First-principles data

## Sc₂In₃AlN₆ (#156)
DFT-r2SCAN results
lattice constant a: 3.196 Å
lattice constant c: 15.65 Å

## Hg₃Zn₂CdS₃Se₃ (#157), (101̄0) face, d_slab = 6.2 Å
DFT (LDA) results
electron affinity: 4.03 eV

## Ti₃InO₆ (#146)
DFT-PBE results
magnetic moment: 0.30 μB per atom

## β-silicon nitride, (0001) face, d_slab = 7.3 Å
DFT-PBE results
ionization energy: 5.77 eV

## TiMoCoAu (#99), (110) face, d_slab = 4.5 Å
DFT-PBE results
density of states within about 0.2 eV of the Fermi level: 1.317 states/eV per atom

## LaIrGe₃ (#107), Sb incorporated on the Ge sublattice (5-fold site), site fraction 1/15
DFT-r2SCAN results
density of states within about 0.4 eV of the Fermi level: 0.308 states/eV per atom

## β-ruthenium tetraphosphide (#2)
DFT-PBEsol results
lattice constant a: 4.696 Å
lattice constant b: 7.130 Å
lattice constant c: 7.507 Å
observed: a = 4.713 Å (diffraction, on the paper's own axes)

## boron nitride (BN) (#42), freestanding sheet, 1-layer slab
HSE06@PBE results
computed band gap: 5.65 eV
observed: BN (hexagonal, P63/mmc): band gap = 5.9 eV (monolayer, 298 K, approximate value)

## B1 yttrium nitride
DFT-PBEsol results
volume: 14.3 Å³ per atom
observed: volume = 14.65 Å³/atom (diffraction)

## HfZr₂CN₂ (#107), W incorporated on the Hf sublattice, site fraction 1/5
DFT-PBE results
lattice constant a: 3.249 Å
lattice constant c: 13.85 Å
mean distance from the doped site to its 6 nearest neighbours: 2.297 Å
change in volume per atom: -0.904 %

## ZrWC₂, (112̄0)-oriented film, thickness ≈ 9 Å, indices referred to the ordered cell, Nb substituted for the outermost W
DFT-PBEsol results
mean distance to the nearest neighbour: 2.155 Å
height between the outermost atoms: 7.928 Å
distance from a replaced site to the nearest atom of the rest of the film: 2.086 Å

## Al₄AsP₃ (#215)
PET-MAD-S 1.6+D3(BJ) (machine-learned potential) results
shear modulus (Hill average): 45.74 GPa
Young's modulus (Hill average): 115.0 GPa
highest zone-centre vibration of the computed cell: 429.5 cm⁻¹
energy of mixing from AlAs and AlP in the F-43m structure: 5.421 meV/atom
Poisson's ratio (Hill average): 0.257
Vickers hardness (empirical estimate): 6.907 GPa

## 6H-lead iodide, freestanding sheet, 2L
PBE+D3(BJ) results
electron affinity: 3.81 eV

## Rb2SnBr3Cl3 (Fmm2)
r²SCAN+D3(BJ)-ATM results
electron effective mass: 0.41 electron masses

## ScSbSe₂Te (#160), freestanding sheet, 1-layer slab
PBE+D3(BJ) results
mean distance to the nearest neighbour: 2.765 Å
height between the outermost atoms: 6.789 Å
lattice constant a: 4.022 Å

## Sr2ZnB2O6 (C2/m)
DFT-PBE results
volume: 11.9 Å³ per atom

## Li₄Na₂HgPb (#123)
DFT-r2SCAN results
lattice constant a: 4.980 Å
lattice constant c: 6.666 Å

## 1T-tin diselenide, freestanding sheet, 4L
SevenNet-0+D3(BJ) (machine-learned potential) results
cleavage energy: 0.34 J/m²

## MnP (Pnma), (100) surface, 7.7 Å film
DFT-PBEsol results
mean distance to the nearest neighbour: 2.256 Å
distance between the film's outermost nuclei: 6.974 Å
shortest distance between two atoms: 2.248 Å

## BaSrTi2O6 (I4mm), neutral O vacancy (6-fold site), 40-atom cell
DFT-PBE results
largest shift of a host atom: 0.350 Å

## HfSTe (#156), freestanding sheet, 2L
DFT (LDA) results
remark: doubtful
work function: 5.16 eV

## Co₃Ni₂Si₁₀ (#2), Cu incorporated on the Ni sublattice, site fraction 1/4
DFT-PBEsol results
remark: doubtful: it includes the strain energy of another functional's geometry
substitution energy: 1.65 eV

## L12 LiAu₃, (111) face, d_slab = 9.2 Å
DFT-PBE results
remark: doubtful
density of states within about 0.2 eV of the Fermi level: 0.303 states/eV per atom

## PtSn₄ (#68), Pd incorporated on the Pt sublattice, with 25% palladium
DFT-PBE results
density of states within about 0.4 eV of the Fermi level: 0.393 states/eV per atom

## In₂GaSe₂S (#8)
PBE+D3 results
electron effective mass: 0.09 electron masses

## rutile titanium dioxide, (001) face, d_slab = 4.4 Å
DFT-PBEsol results
computed band gap: 1.41 eV
observed: bulk TiO2 (rutile, P42/mnm): band gap = 3.0 eV

## ZrPtSi (#62), neutral Si on the Pt site, 24-atom host supercell, chemical potentials taken from the elemental phases
PET-MAD-S 1.6 (machine-learned potential) results
formation energy: 1.81 eV

## Ru2Al3 (I4/mmm), neutral Al-on-Ru antisite, 25-atom cell, Al-rich
SevenNet-0 (machine-learned potential) results
formation energy: -1.38 eV

## B2NP (R3m), (11-20) surface, 7.3 Å film
DFT-PBEsol results
electron affinity: 4.92 eV

## SC16 aluminum arsenide, (001) face, d_slab = 13.9 Å
DFT-PBEsol results
ionization energy: 5.29 eV
observed: AlAs (F-43m): ionisation energy = 6 eV

## wurtzite MgO (P63mc), (10-10) surface, 5.7 Å film
DFT-HSE06 results
ionization energy: 6.67 eV
observed: MgO (Fm-3m): ionisation energy = 9.1 eV (UPS)

## Ga4N3P (P3m1), neutral Ga vacancy (site 2 of 4), 32-atom cell
DFT-PBE results
largest shift of a host atom: 0.463 Å